[PBE] monoclinic SnSi3O8 (space group C2), +1% (001) biaxial strain: volume = 16.7 Å³/atom
[r2SCAN] orthorhombic Re3B (space group Cmcm), ε_[100] = +1%, uniaxial: volume = 12.4 Å³/atom [expt.: unstrained Re3B (Cmcm): volume = 12.21 Å³/atom (diffraction)]